At the r2SCAN+rVV10 level, the (0 0 1) LaOBr surface (space group P4/nmm) shows an ionization energy of 7.40 eV.
According to HSE06, with the vacuum from r2SCAN+rVV10, the (0 1 0) BiHgO<sub>2</sub>Cl surface (space group Cmcm) has an ionisation potential at the HSE06 level of 7.12 eV and a depth of the HSE06 conduction band edge below the vacuum level at the most stable surface of 5.37 eV.
According to DFT-r2SCAN, RbBe<sub>2</sub>F<sub>5</sub> (space group P321) has a magnetic moment of 0.00 μB/atom.
According to DFT-r2SCAN, the (0001) alpha-WC surface has a specific surface energy of 4.65 J m⁻². In experiments on WC (P-6m2), the mean surface energy is 2.8 J/m².
At the DFT-r2SCAN level, Ba3PbNd8Pd4O20 (space group Pc) (remark: 4f moments left out) shows a magnetic moment of 0.00 μB/atom.
According to DFT-r2SCAN, interstitial O (O<sub>i</sub>) in Ba<sub>5</sub>Ta<sub>2</sub>O<sub>10</sub> (space group C2) has a single-atom oxygen binding energy in the host of 0.72 eV, a V(host + one O atom) − V(host) of 3.3 Å³ and a change in the cell's net magnetic moment due to a single oxygen interstitial of 0.00 Bohr magnetons.
At the DFT-r2SCAN level, TlTeF<sub>5</sub> (space group Pbcm) shows a cell volume per atom of 18.9 A^3/atom. Experiment gives TlTeF5 (Pnma) a volume of 17.93 Å³/atom (diffraction).
At the r2SCAN+rVV10 level, Cd2Zr3Se8 (space group R-3m) shows a density of 5.45 g/cm³, a decomposition energy (negative if stable) of 108 meV per atom and an E<sub>coh</sub> of 4.45 eV/atom.
At the DFT-r2SCAN level, Zr<sub>4</sub>N<sub>5</sub> (space group C2/m) shows a ΔH<sub>f</sub> of -1.84 eV/atom.
According to RPBE, the (0 0 1) ThRhSbN surface (space group P4/nmm) has a ΔE_N (RPBE) of 0.13 eV.
At the DFT-PBE level, the (110) surface of gamma′-Ni3Al (space group Pm-3m) shows a specific surface energy of 2.24 J m⁻².
At the DFT-r2SCAN level, BaPdAl (space group P63/mmc) shows a cell volume per atom of 28.1 A^3/atom.
According to HSE06 multiphonon and radiative capture coefficients in Shockley-Read-Hall statistics, the Ca–P defect in a layer of Al<sub>2</sub>Ga<sub>17</sub>In<sub>17</sub>N<sub>36</sub> of thickness 8 nm has a log10 of the SRH recombination lifetime of -8.24 s.
According to DFT-HSE06, AgAuI<sub>2</sub> (space group Ibam) has a calculated min. direct gap of 2.48 eV.
At the DFT-r2SCAN level, Cu<sub>3</sub>Ga (space group P6<sub>3</sub>/mmc) shows a magnetic moment of 0.00 μB/atom.
According to VASP (PBEsol with hybrid band edges), GaAs containing 10^19.55 Be atoms/cm³, grown at 900 °C and anion richness 0.5 (0 = anion-poor, 1 = anion-rich) has a decimal logarithm of the hole number density per cubic centimetre of 19.55, a log₁₀(compensating charge density/cm⁻³) of 16.55, a log10 concentration at the solubility limit (at./cm³) of 20.20 and a μ − μ<sub>sat</sub> of -0.289 eV.
At the band alignment (HSE06, as a correction to r2SCAN+rVV10) level, the (1 0 1) ThW<sub>2</sub>O<sub>8</sub> surface (space group I4/m) (against: GaAs) shows a ΔE<sub>c</sub> relative to GaAs (HSE06, most stable surface) of -0.67 eV, a HSE06 valence band offset (hole barrier) from GaAs at the most stable surface of 4.66 eV and a minimum band offset relative to GaAs (HSE06) of -0.67 eV.
At the DFT-HSE06 level, K<sub>2</sub>TaSbO<sub>6</sub> (space group Fm-3m) shows a calculated min. direct gap of 4.45 eV.
According to r2SCAN+rVV10, NaErMgCl<sub>6</sub> (space group C2) (remark: 4f levels left out) has a calculated min. direct gap of 5.94 eV.
At the VASP (PBEsol) level, GaSb grown in a hydrogen ambient (10^−1 bar, 700 °C, anion share 0.2) with Zn at a doping level of 10^20.1 cm⁻³ and given a post-growth anneal at 400 °C (remark: in holes, at the solubility limit) shows a log10 doping limit (cm⁻³) of 20.61.
According to DFT-r2SCAN, the (112) surface of ZrPt5Al2 (space group P4/mmm) has a work function φ of 4.87 eV.
According to optB86b-vdW, Sc<sub>2</sub>CBr<sub>2</sub> (space group R-3m) has a density of 4.40 g/cm³ and a decomposition energy (negative if stable) of -40 meV per atom.
At the r2SCAN+rVV10 level, the (0001) SrCuSb surface (space group P6<sub>3</sub>/mmc) shows a work function φ of 1.90 eV.
According to PBEsol Born-Oppenheimer dynamics with relativistic knock-on kinematics, the Ge knock-out event in SiC at −2% lattice strain has an e-beam energy at the onset of atomic displacement of 527 keV.